SCAN+rVV10 run on Nb5Ru (P4/mmm, no. 123), +2% biaxial strain in (001), no Poisson relaxation finished: density of electronic states g(E) within roughly 0.2 eV on either side of the Fermi level = 0.779 states/eV per atom
MS-B86bl run on Sr6In2O (Fm-3m) (remark: doubtful: it includes the strain energy of another functional's geometry) finished: formation energy per atom = -0.74 eV per atom
PET-OMat-S (machine-learned potential) run on Co2NiPt2 (R3m, no. 160), at the lattice parameters of Co2NiAl2 finished: stiffness matrix element C11 = 480.8 GPa, stiffness matrix element C12 = 246.7 GPa, stiffness matrix element C13 = 157.8 GPa, stiffness matrix element C33 = 421.5 GPa, stiffness matrix element C44 = 30.59 GPa
r2SCAN+rVV10 run on PSn (Cmc21, no. 36) (remark: doubtful: it includes the strain energy of another functional's geometry) finished: formation energy per atom = 0.03 eV per atom
DFT (PBEsol) run on AlGaMn (P42/mmc, no. 131) finished: S-wave velocity of the polycrystalline material = 3.758 km s⁻¹, θD from elastic constants = 496.3 K
rVV10 run on C6H2B2Cl2S4 (P-1, no. 2), P = 2 GPa (remark: doubtful) finished: mh* (harmonic average over directions) = 2.098 m0
DFT (r2SCAN) run on Li2Ta2SeTe3 (P3m1) finished: mh* (harmonic average over directions) = 0.732 m0
PET-OMat-S+D3(BJ) (machine-learned potential) run on ordered MoS0.5Se1.5 (P3m1, no. 156), -1.5% biaxial strain parallel to (0001) (remark: without LO-TO splitting) finished: highest-frequency Γ mode without LO–TO splitting = 440 cm^-1
DFT (PBEsol) run on Cd6OTe5 (P3m1, no. 156) finished: formation energy per atom = -0.37 eV per atom
DSH run on BN2Sc (R3m, no. 160) finished: calculated Eg^dir = 4.314 eV
hybrid DFT (HSE06) run on oxide argyrodite BrLi6O5P, +1% biaxial strain parallel to (001) finished: atomic volume = 11.0 Å^3/atom
PET-MAD-S 1.6+D3(BJ) (machine-learned potential) run on La2NiCdO6 (R3), R3 order with 43% unlike pairs finished: bulk modulus B = 141 GPa
DFT (r2SCAN) run on Cu2HgSiSe2Te2 (Ama2) finished: formation energy per atom = -0.20 eV per atom
HSE06+D3(BJ) run on C6H14N2Te10 (P-1, no. 2) finished: atomic volume = 16.6 Å^3/atom
DFT (PBEsol) run on AlGeLaPt (Cmcm, no. 63), +1% uniaxial strain parallel to [010] finished: density of electronic states g(E) within roughly 0.2 eV on either side of the Fermi level = 0.626 states/eV per atom, strain energy per atom = 0.558 meV/atom, uniaxial stress (tension positive) = 0.853 GPa
DFT (PBEsol) run on Cr6GaPd (Pm-3, no. 200) finished: density of electronic states g(E) within roughly 0.2 eV on either side of the Fermi level = 0.846 states/eV per atom
MEAM (force field) run on MnCo6 (C2/m) finished: bulk modulus B = 191 GPa
CAM-B3LYP run on beta-PbO (Pbcm), +1.6% uniaxial strain along [001] finished: calculated Eg^dir = 6.308 eV; vs experiment: unstrained PbO (P4/nmm): smallest direct gap 2.84 eV (300 K, optical absorption)
DFT (r2SCAN) run on Ca5Ir3S12 (P-62m, no. 189), +1.6% uniaxial strain parallel to [1-100] finished: avg. transverse strain εT = -0.554 %
r2SCAN+rVV10 run on Pb3Se3SnTe (Amm2, no. 38) (remark: doubtful: it includes the strain energy of another functional's geometry) finished: formation energy per atom = -0.56 eV per atom
hybrid DFT (HSE06) run on LuO9Ta3 (Pnma, no. 62) finished: calculated bandgap = 4.28 eV
SevenNet-l3i5 (machine-learned potential) run on Co3MnNi3Pt (Amm2, no. 38), +1% biaxial strain parallel to (010) finished: atomic volume = 11.8 Å^3/atom
DFT (PBEsol) run on ordered Ge3Sn0.5Si1.5C3 (Pm, no. 6), +2% biaxial strain parallel to (001) (remark: doubtful: the gap is so narrow that the bands may be inverted) finished: mh* (harmonic average over directions) = 0.454 m0
PBEsol+DMFT run on V2TaGe6 (C222) finished: long-time d-shell moment in the paramagnet (maximum over sites) = 0.308 Bohr magnetons, largest unscreened (instantaneous) d-shell local moment = 1.917 Bohr magnetons, mass enhancement m*/m = 1.239